Computed values

B₃N₄Sc (R3m, no. 160), P = 3 GPa / DFT (PBE) / unit cell dimension a: 2.726 Å / lattice parameter c: 28.38 Å / crystal density: 3.638 g cm⁻³ / average nearest-neighbor distance: 1.615 Å / mean distance between the scandium site and the 4 closest atoms: 1.992 Å
Sn6C5Ge (P3m1), at 8 GPa / DFT-LDA / unit cell dimension a: 3.512 Å / lattice parameter c: 18.18 Å / crystal density: 7.224 g cm⁻³ / average nearest-neighbor distance: 2.167 Å / min. C–1NN distance: 2.129 Å / d_max from C to its first coordination shell: 2.146 Å
cubic perovskite Br₃CsSn / r2SCAN meta-GGA / atomic volume: 39.4 Å³/atom
SSeZr (P3̄m1, no. 164) / rev-vdW-DF2 / atomic volume: 23.7 Å³/atom
Cd2SnGeO6 (R3) / DFT (PBE) / computed min. direct gap: 0.595 eV
CHf₂N₄Zr₃ (I4mm, no. 107), uniaxial strain ∥ [110]: +1% / PET-OMat-S (machine-learned potential) / atomic volume: 12.2 Å³/atom
GeGa2Te4 (I-4m2) / PET-OMat-S (machine-learned potential) / atomic volume: 28.5 Å³/atom
Ru2Co2Ni (R3m) / DFT-LDA (remark: doubtful: it includes the strain energy of another functional's geometry) / ΔEf: 0.18 eV per atom
CsCl-type SiRu (Pm-3m) / PET-OMAD-S (machine-learned potential) / atomic volume: 12.3 Å³/atom
Al₃C₄HfTa (P6̄m2, no. 187), uniaxial strain ∥ [11̄00]: -0.8% / DFT (PBEsol) / mean density of states in a window of roughly ±0.4 eV centred on EF: 0.134 states/eV per atom / strain energy Es: 0.763 meV/atom / uniaxial stress (tension positive): -2.769 GPa
SnSi4Ge5 (R3m) / MACE-MPA-0 (machine-learned potential) / C44: 32.25 GPa
InMn₂O₆Sc (P3̄m1, no. 164), without spin polarization / DFT (PBEsol) / unit cell dimension a: 3.190 Å / lattice parameter c: 12.15 Å / crystal density: 5.667 g cm⁻³ / average nearest-neighbor distance: 1.950 Å
CdMn₂O₄ (I4₁/a, no. 88) / DFT (PBEsol) (remark: not the ground state) / atomic volume: 11.8 Å³/atom
CdO₂Sn (Imma, no. 74), lattice fixed to that of MgSnO₂ / r2SCAN+rVV10 (remark: doubtful: the gap is so narrow that the bands may be crossed or inverted) / computed Eg: 0.14 eV
Heusler Fe₂SnTi (Fm3̄m, no. 225), +0.5% equibiaxial strain in (001) / DFT (PBE) (remark: doubtful) / mean density of states in a window of roughly ±0.2 eV centred on EF: 0.132 states/eV per atom
O₅TiW (Amm2, no. 38), (001) in-plane biaxial strain of -3.6%, no out-of-plane cell relaxation / DFT (PBEsol) / average nearest-neighbor distance: 1.838 Å / min. O–1NN distance: 1.810 Å / d_max from O to its first coordination shell: 2.018 Å
GaSe, sheet, -0.5% uniaxial strain along a shortest lattice vector / r2SCAN meta-GGA / strain energy Es: 0.251 meV/atom / uniaxial stress (tension positive): -0.386 N/m
rock-salt GeSe (Fm-3m) / r2SCAN meta-GGA / atomic volume: 22.2 Å³/atom; vs expt.: GeSe (Pnma): volume 22.91 Å³/atom (diffraction)
beta-Si3N4 (P63/m), started as P63/m / DFT-LDA (remark: doubtful: it includes the strain energy of another functional's geometry) / ΔEf: -1.48 eV per atom; vs expt.: formation enthalpy -828 kJ/mol (powder, 298.15 K, fluorine combustion calorimetry)
SrIn2TiO6 (R32) / PET-OMat-S (machine-learned potential) (remark: without LO-TO splitting) / highest phonon wavenumber at q = 0 (without LO–TO splitting): 669 1/cm
CoFeF5 (P21/c) / PBE+U / largest single-site spin moment (m_max): 4.410 Bohr magnetons
Br₃ClNa₄ (Pm3̄m, no. 221) / HSEsol / computed Eg: 5.36 eV
AlB2-type B₂Lu / r2SCAN meta-GGA / atomic volume: 11.2 Å³/atom; vs expt.: volume 11.26 Å³/atom (diffraction)
MoO₁₂W₃ (R3̄, no. 148) / DFT (PBEsol) / atomic volume: 13.8 Å³/atom